At the PBE level, β-quartz GeO2 in P6222 (at 4 GPa) shows a V/N of 16 A^3/atom. Measurements on GeO2 (P42/mnm) at ambient pressure find a volume of 9.26 Å³/atom (diffraction).
At the LAK level, cubic SrTiO3 in Pm-3m (started as Pm-3m) shows a V/N of 12 A^3/atom. Measurements on SrTiO3 (Pm-3m) find a volume of 11.91 Å³/atom (diffraction).
At the PET-OMat-S (machine-learned potential) level, rhombohedral Ga$_{2}$ScInO$_{6}$ in R3 shows a V/N of 11 A^3/atom.
At the MACE-MPA-0 (machine-learned potential) level, cadmium gallium oxide spinel (ε$_{biax}$ = -1% in the (001) plane) shows a V/N of 12 A^3/atom.
According to PBE, body-centered tetragonal indium metal has a V/N of 27 A^3/atom. In experiments on In (I4/mmm), the volume is 25.49 Å³/atom (diffraction).
According to PBEsol, Fe2Co4InAl in R-3m (+2.4% biaxial strain in the (0001) plane) has a V/N of 12 A^3/atom.
At the rev-vdW-DF2 level, trigonal PbSiCSn in P3m1 shows a V/N of 21 A^3/atom.
At the WC level, cubic ordered AlSb$_{0.75}$P$_{0.25}$ in P$\bar{4}$3m (ε_[111] = +3%, uniaxial) shows a V/N of 28 A^3/atom.
At the PBE level, 4H-carborundum in P6$_{3}$mc (ε$_{biax}$ = -2.4% in the (0001) plane) shows a V/N of 10 A^3/atom. Experimentally, unstrained SiC (24-layer polytype, R3m) has a volume of 10.37 Å³/atom (diffraction).
At the PBE+D3(BJ) level, monoclinic Ta$_{2}$WS$_{6}$ in Cm (ε$_{biax}$ = -1% in the (001) plane) shows a V/N of 18 A^3/atom.
According to vdW-DF-cx, monoclinic Ta$_{4}$WTiC$_{6}$ in C2/m (ε$_{biax}$ = -1.2% in the (100) plane) has a V/N of 11 A^3/atom.
At the r2SCAN level, CsCl-type nickel monoaluminide (1.5 GPa) shows a V/N of 12 A^3/atom. In experiments on NiAl (Pm-3m) at ambient pressure, the volume is 11.96 Å³/atom (diffraction).